DFT results

Sr2Zr3O8 [C2/m], S substituting for O (site 1 of 3), 1 in 16 by r2SCAN → calculated largest gap near EF 3.826 eV, calculated ε(lowest unoccupied) − ε(highest occupied) 3.826 eV
InGaAl2O6 [R-3], neutral Al interstitial, 40-atom cell by AM05 → calculated largest gap near EF 2.240 eV, calculated ε(lowest unoccupied) − ε(highest occupied) 0.000 eV
tetragonal WO3 [P4/nmm] by DSH → calculated largest gap near EF 2.034 eV, calculated ε(lowest unoccupied) − ε(highest occupied) 2.034 eV [experimental value: WO3 (P21/c): band gap 2.8 eV (n-type)]
GeSb4S7 [P-3m1], neutral S vacancy defect (site 3 of 4), 36-atom cell by HSE06 → calculated largest gap near EF 0.557 eV, calculated ε(lowest unoccupied) − ε(highest occupied) 0.557 eV
H-type La2Si2O7 [P-1], neutral La vacancy (site 1 of 4), 44-atom cell by LDA → calculated largest gap near EF 4.330 eV, calculated ε(lowest unoccupied) − ε(highest occupied) 0.000 eV
H4MnO2Br2 [C2/m], neutral H vacancy defect, 36-atom cell by HSE06 (remark: not the ground state; doubtful) → calculated largest gap near EF 2.044 eV
AlN [R3m] by DD-RSH-CAM → calculated largest gap near EF 6.154 eV, calculated ε(lowest unoccupied) − ε(highest occupied) 6.154 eV [experimental value: AlN (wurtzite, P63mc): band gap 6.2 eV (298 K)]
SnGe3Si12 [Cm] by HSE06 → calculated largest gap near EF 0.418 eV, calculated ε(lowest unoccupied) − ε(highest occupied) 0.418 eV
InGa7Se4S4 [Pm], neutral S vacancy defect (site 2 of 4), 32-atom cell by r2SCAN+D3(BJ)-ATM → calculated largest gap near EF 0.592 eV, calculated ε(lowest unoccupied) − ε(highest occupied) 0.592 eV
CaB2H8 [P4_2/m] by HSE06 → calculated largest gap near EF 6.514 eV, calculated ε(lowest unoccupied) − ε(highest occupied) 6.514 eV
rhombohedral BiFeO3 [R3c] by HSE06 → calculated largest gap near EF 3.454 eV, calculated ε(lowest unoccupied) − ε(highest occupied) 3.454 eV, maximum local spin moment 4.065 μB [experimental value: ordered moment 3.9 μB (for Fe, give or take 0.2, including the spin that spreads onto neighbouring oxygen, at 5 K, by inelastic neutron scattering, on a single crystal)]
wurtzite CdSe [P6_3mc], Hg-on-Cd substitution, 1 in 18 by HSE06 → calculated largest gap near EF 1.425 eV, calculated ε(lowest unoccupied) − ε(highest occupied) 1.425 eV [experimental value: undoped CdSe (wurtzite, P63mc): band gap 1.75 eV (300 K)]